DFT results

| compound | symmetry | system | functional | remark | theoretical band gap [eV] | lab value |
|---|---|---|---|---|---|---|
| ScGaB2N4 | P-42m | uniaxial [110] strain of +1.6% | PBE | - | 2.3 | - |
| Sb6TeSe5 | P3m1 | on the lattice of Bi6TeSe5 | LDA | doubtful: so small a gap may close between the k-points | 0.0 | - |
| titanium(III) oxide (Ti2O3) | R-3c | lattice fixed to that of Fe2O3 | PBE | - | 0.0 | unstrained Ti2O3 (corundum, R-3c): band gap 0.1 eV (approximate, low-temperature insulating phase) |
| Pb2TiSnO6 | P4mm | - | vdW-DF-cx | - | 1.7 | - |
| Pr2CN2O2 | P-3m1 | uniaxial [11-20] strain of +0.75% | PBEsol | - | 0.0 | - |
| PtNiGeSi | P21/m | uniaxial [010] strain of +1.5% | AM05 | - | 0.0 | - |
| TiPtS4 | P2/m | - | HSE06 | - | 0.9 | - |
| SnSi3O8 | C2/m | - | r2SCAN | - | 4.2 | - |
| cesium dihydrogen phosphate (CsH2PO4) | P21/m | under uniaxial strain of -4.5% in the [001] direction, other dimensions fixed | AM05 | - | 5.6 | - |
| AsPN2Cl4 | Cm | - | HSE06 | - | 4.1 | - |
| hafnium tetrachloride (HfCl4) | P2/c | - | HSE06@PBE | - | 5.5 | - |
| villiaumite (sodium fluoride) | - | - | PBE0@PBE | - | 9.0 | band gap 11.5 eV |
| iron diarsenide (FeAs2) | Pnnm | - | GW (G0W0 from PBE) | - | 0.5 | band gap 0.2 eV (marcasite) |
| 2H-SnS2 | P-3m1 | - | GW (G0W0 from PBE) | - | 2.1 | band gap 2.28 eV (single crystal, p-type, halogen-free vapor transport, 5% excess sulfur) |
| WSSe | P-3m1 | P-3m1 atomic arrangement with 0% mixed pairs | GFN1-xTB (tight binding) | - | 1.2 | WSSe (P3m1): optical gap 1.84 eV (film, 1 layer, photoluminescence band centre) |
| GeC3O8 | C2 | - | HSE06 | - | 6.4 | - |
| Ti4V3N7 | C2/m | - | WC | - | 0.0 | - |
| Ca2CdSnF8 | P4mm | - | HSE06@PBE | - | 3.4 | - |
| PdNiGeSi | P21/m | +4.5% biaxial strain in (001), no Poisson relaxation | vdW-DF-cx | - | 0.0 | - |
| Zn2In3AlO8 | R-3m | - | PBE0@PBE | - | 4.0 | - |
| molybdenum diselenide (MoSe2) | R3m | lattice fixed to that of MoS2 | SCAN | - | 0.6 | MoSe2 (3-layer polytype, R3m): optical gap 1.51 eV (nanostructure, 2 layers, photoluminescence) |
| SnGeO2 | Cmc21 | - | HSE06@PBE | - | 2.3 | - |
| InGaAs2 | Cm | Cm atomic arrangement with 61% mixed pairs | PW91 | - | 0.0 | Ga0.5In0.5As (alloy, F-43m): band gap 0.72 eV (polycrystal, 300 K, direct, n = 5e16 to 2.5e18 cm-3, photoconductivity) |
| hcp nickel | - | under uniaxial strain of +1.6% in the [1-100] direction, other dimensions fixed | LDA | - | 0.0 | unstrained Ni (Fm-3m): band gap 0 eV (a metal, no gap) |